According to PBE, TiCuAl4 [#119] has a density of states within about 0.4 eV of the Fermi energy of 0.448 states/eV per atom. According to PBEsol, N substituting for C in Zr2InC MAX phase [P63/mmc] (1 in 8) has a substitution energy E_sub of -2.07 eV. At the PBEsol level, the (100) surface of VSnO4 [Cmmm] (13.0 Å film) shows an E_vac − E_VBM of 6.54 eV. According to PBE+D3(BJ), a two-dimensional crystal of SrZrTe6 [#38] (1L) (remark: doubtful) has an energy of cleavage of 0.55 J/m^2. At the PBEsol level, LiTlGe [#186] shows a cell volume per atom of 21.6 A^3/atom. At the r2SCAN level, the (100) surface plane of SrPd2Ge2 [#139] (film thickness 8.7 Å) shows a density of states within about 0.2 eV of the Fermi energy of 0.564 states/eV per atom. According to PBEsol, the (111) surface of L12 AuAg3 [Pm-3m] (9.4 Å film) (remark: doubtful) has a density of states within about 0.2 eV of the Fermi energy of 0.212 states/eV per atom. According to revPBE, Nb2SiN [#123] has a density of states within about 0.4 eV of the Fermi energy of 0.610 states/eV per atom. At the HSE06@PBE level, a two-dimensional crystal of orthorhombic silicon phosphide (1L) shows a computed band gap E_g of 2.57 eV. As measured, bulk SiP (Cmc21) has a band gap of 1.71 eV. According to PBE, CdCuSeSO8 [#8] has a cell volume per atom of 13.4 A^3/atom. According to PBEsol, In2Ga2As3N [Fmm2] has a cell volume per atom of 21.7 A^3/atom. According to PET-OMat-S (machine-learned potential), BeGeAs2 [#160] has a cell volume per atom of 20.4 A^3/atom. At the MACE-MPA-0 (machine-learned potential) level, MgHg2 [#12] (remark: doubtful: it relaxed to a cell whose proportions differ from the given one's by over 8%) shows a formation energy per atom of -0.13 eV/atom. Experimentally, MgHg2 (I4/mmm) has a formation enthalpy of -60.5 kJ/mol, or -0.209 eV/atom (298 K, Knudsen effusion mass spectrometry). At the PBE+D3(BJ) level, Vac_W[0] in WVS4 [#187] (24-atom supercell) shows a density of states within about 0.4 eV of the Fermi energy of 0.590 states/eV per atom, a spin polarization around the Fermi energy of -6.22 %, a total magnetization of the cell of 2.889 μ_B and a maximum spin magnetic moment on a single atom of 0.662 μ_B. At the PBEsol level, MoSn2 [#180] (remark: doubtful: it includes the strain energy of another functional's geometry) shows a formation energy per atom of 0.11 eV/atom. According to PBEsol, the (010) surface plane of SnGe4Si [#44] (H-capped slab of thickness 4.1 Å) has an E_vac − E_VBM of 4.71 eV.